First-principles data

At the HSE06+D3 level, cubic Laves phase LaIr2 shows a formation energy of -0.8 eV per atom.
At the revPBE level, ScSI in Pmmn (remark: it relaxed far from the starting structure) shows a volume of 41 Å³ per atom.
At the revPBE level, calomel (HgCl) (remark: it relaxed far from the starting structure) shows a formation energy of -0.5 eV per atom. Measurements on it find a formation enthalpy of -265.22 kJ/mol for Hg2Cl2 (298 K).
At the RPBE level, ZnAl2O4 spinel in Fd-3m shows an elastic constant C33 of 257 GPa, an elastic constant C44 of 132 GPa and an elastic constant C66 of 132 GPa. In the lab, it shows a C44 of 139 GPa (spinel, single crystal, 298 K, Brillouin scattering).
At the HSEsol level, YCu2 in Imma shows a bulk modulus of 86 GPa.
At the DD-r²SCANH with spin-orbit coupling level, Tl3TaS4 in I-43m (on the r2SCAN+rVV10 structure) shows a computed band gap of 3.1 eV. In experiments on it, the band gap is 2.6 eV.
According to vdW-DF-cx, SbSeI in Pnma (remark: without LO-TO splitting) has a highest zone-center phonon frequency of 204 cm⁻¹. As measured, SbSeI (Pnma) has a highest zone-centre phonon of 206 cm⁻¹ (film, Raman scattering).
According to BEEF-vdW, HfGeO4 in I41/a has an isotropic shear modulus of 92.3 GPa, an isotropic Young's modulus of 241 GPa, an isotropic Poisson's ratio of 0.307, an elastic constant C11 of 398 GPa, an elastic constant C12 of 161 GPa and an elastic constant C13 of 125 GPa.
According to revPBE+D3, corundum (Al2O3) has a lattice constant a of 4.776 Å and a lattice constant c of 13.027 Å. Experimentally, it has a = 4.759 Å (sapphire, single crystal).
According to PBE0, Mg2Si in Fm-3m has a Debye temperature of 595 K. Experiment gives it a Debye temperature of 570 K (from elastic constants, resonant ultrasound).
According to r²SCAN-L, paraelectric SbSI in Pnma has a lattice constant a of 8.829 Å, a lattice constant b of 4.110 Å and a lattice constant c of 10.540 Å. As measured, SbSI (Pnma) has a = 8.533, b = 4.104, c = 10.142 Å (powder, 300 K, synchrotron XRD, on the paper's own axes).
At the vdW-DF3-opt2 level, CoTiO3 in R-3 shows a lattice constant a of 5.019 Å and a lattice constant c of 13.877 Å. Measurements on it find a = 5.044, c = 13.961 Å (ilmenite).
According to DFT-PBEsol, trigonal Cs3Bi2Br9 has a formation energy of -1.2 eV per atom.
According to revPBE+D3, Tm2S3 in Ia-3 has a volume of 24 Å³ per atom. Experiment gives Tm2S3 (Ia-3) a volume of 24.35 Å³/atom (diffraction).
At the r²SCAN+D4 level, scheelite-type SrMoO4 in I41/a shows a longitudinal speed of sound of 5.13 km/s, a transverse speed of sound of 2.79 km/s and a Debye temperature of 377 K. Measurements on it find a longitudinal speed of sound of 5.079 km/s (Hill average from single-crystal elastic constants, ultrasonic pulse), a transverse speed of sound of 2.712 km/s (Hill average from single-crystal elastic constants, ultrasonic pulse) and a Debye temperature of 373 K (calorimetric, relaxation calorimetry).
According to revTPSS, Mg3Al2Si3O12 in Ia-3d has a lattice constant a of 11.493 Å. As measured, it has a = 11.459 Å (garnet, 298 K, X-ray diffraction).
According to revPBE+D3, Cu2Sb in P4/nmm has a lattice constant a of 3.897 Å and a lattice constant c of 6.037 Å. When it is measured, a = 4.001, c = 6.103 Å (295 K, powder XRD).
According to PBE+D3, B20 MnSi in P213 has a net magnetic moment of 0.5 μB per atom. Measurements on it find a saturation moment per atom of 0.2 μB (magnetization measurement).
According to B3LYP, BaLa2ZnO5 in I4/mcm has a computed band gap of 5.1 eV. In the lab, BaLa2ZnO5 (I4/mcm) shows an optical gap of 4.7 eV (roughly, from a Tauc plot for an indirect gap, at an unstated temperature, by diffuse reflectance, on a powder).
According to PET-MAD (a learned potential that was trained on r²SCAN), at its own relaxed structure and not DFT's, Lu5Ge3 in P63/mcm has a volume of 23 Å³ per atom.
At the PBE0 level, chalcopyrite ZnGeAs2 in I-42d (on the r2SCAN structure) shows a computed band gap of 1.6 eV. Experiment gives it a band gap of 1.15 eV.
According to RPBE, Hf5Sn3 in P63/mcm has a lattice constant a of 8.511 Å and a lattice constant c of 5.778 Å. When it is measured, a = 8.366, c = 5.708 Å (powder X-ray diffraction).
At the AM05 level, D024 TiNi3 shows an elastic constant C33 of 405 GPa, an elastic constant C44 of 95.1 GPa and an elastic constant C66 of 114 GPa.
According to PBE0, K2Si4O9 wadeite has a lattice constant a of 6.636 Å and a lattice constant c of 9.534 Å. Measurements on it find a = 6.612, c = 9.51 Å (high-pressure phase K2SiSi3O9).
According to PBE0, CsOH in Cmc21 has a lattice constant a of 4.386 Å, a lattice constant b of 11.612 Å and a lattice constant c of 4.513 Å.
According to DFT-PBEsol, Th2Se5 in Pbcn has a formation energy of -1.6 eV per atom.
At the vdW-DF2 level, Ca2N in R-3m shows a bulk modulus of 34 GPa. When it is measured, the bulk modulus is 45 GPa (synchrotron powder XRD in a diamond-anvil cell at room temperature).
At the DFT-r2SCAN level, KLuW2O8 in C2/c shows a computed band gap of 4.0 eV.
At the DFT-HSE06 level, GdAlO3 perovskite in Pnma shows a volume of 10 Å³ per atom. As measured, it has a volume of 10.38 Å³/atom (295 K, diffraction).
According to PBE0, hexagonal La2O2S (on the r2SCAN structure) has a computed band gap of 4.8 eV.
According to DFT-HSE06, CaAlSiN3 in Cc has a lattice constant a of 9.842 Å, a lattice constant b of 5.644 Å and a lattice constant c of 5.029 Å.
At the DFT-r2SCAN level, ε-Cu3Sn in Cmcm shows a cohesive energy of 3.69 eV per atom.